Computed values

r2SCAN+rVV10 run on SrMg3SnN4 [Cm] (remark: doubtful) finished: hole effective mass (harmonic mean over directions) = 1.185 m0
r2SCAN meta-GGA run on CaIn3 [Pm-3m] finished: density of electronic states g(E) within roughly 0.2 eV on either side of the Fermi level = 0.435 states/eV per atom, polarization-averaged intraband plasma energy = 7.395 eV, ρ0λ averaged over transport directions = 10.29 10⁻¹⁶ Ω m²
r2SCAN meta-GGA run on Ti2ZnSn [P4/mmm] finished: lowest zone-centre optic mode frequency (negative when imaginary) = 149.3 cm^-1
r2SCAN+D3(BJ)-ATM+SOC run on Rb2NaKH4 [Cmmm] finished: E_f = -0.24 eV atom⁻¹
HSEsol run on Ca4Mn4Sn3Ge [I4mm] (remark: not the ground state) finished: density of electronic states g(E) within roughly 0.4 eV on either side of the Fermi level = 0.314 states/eV per atom, spin polarization ratio near the Fermi energy = -39.68 %, maximum site-projected spin moment = 4.481 Bohr magnetons
r2SCAN meta-GGA run on zinc blende ZnS, -2% uniaxial strain along [001] finished: volume per atom = 19.4 Å^3/atom; vs experimental value: unstrained ZnS (F-43m): volume 19.78 Å³/atom (diffraction)
HSE06 hybrid DFT run on wurtzite boron phosphide finished: ω_max(Γ) of the simulation cell = 839.0 cm^-1
PET-OMat-S (machine-learned potential) run on Hf2RhCu3 [P4mm], at 8 GPa (remark: without LO-TO splitting) finished: highest phonon wavenumber at q = 0 (without LO–TO splitting) = 211 cm^-1
GFN1-xTB (tight binding) run on Ti4HfC4 [I4/m] finished: volume per atom = 11.4 Å^3/atom
SG4 run on BaMg5P4 [P-3m1] finished: hole effective mass (harmonic mean over directions) = 0.286 m0, G_Hill = 33.10 GPa, VRH Young's modulus = 83.96 GPa, elastic stiffness constant C11 = 103.6 GPa, elastic stiffness constant C12 = 49.47 GPa
PET-MAD-S 1.6 (machine-learned potential) run on Ta2TiN3 [P6_3/mmc] finished: G_Hill = 209.6 GPa, VRH Young's modulus = 503.8 GPa, elastic stiffness constant C11 = 508.9 GPa, elastic stiffness constant C12 = 131.4 GPa, elastic stiffness constant C13 = 172.4 GPa, elastic stiffness constant C33 = 573.3 GPa
r2SCAN meta-GGA run on NaHClBr [Cm], -0.75% biaxial strain in the (100) plane finished: unit cell dimension a = 7.636 Å, unit-cell parameter b = 4.361 Å, lattice parameter c = 6.628 Å, volumetric mass density = 2.253 g/cc, mean distance to the closest neighbouring atom = 1.904 Å
r2SCAN+D4 run on Ba2La4SO7 [R3m] finished: average high-frequency dielectric constant = 3.959, long-wavelength refractive index n∞ averaged over polarisation directions = 1.990, optical birefringence (extraordinary minus ordinary) = 0.035
GAM run on HgGa4P4S [R3m] finished: E_f = -0.28 eV atom⁻¹
DFT (PBEsol) run on Hg5S3SeTe [R3m] finished: volume per atom = 27.7 Å^3/atom
DFT (PBEsol) run on Nb2RuCu [P4/mmm] (remark: without LO-TO splitting) finished: highest phonon wavenumber at q = 0 (without LO–TO splitting) = 262 cm^-1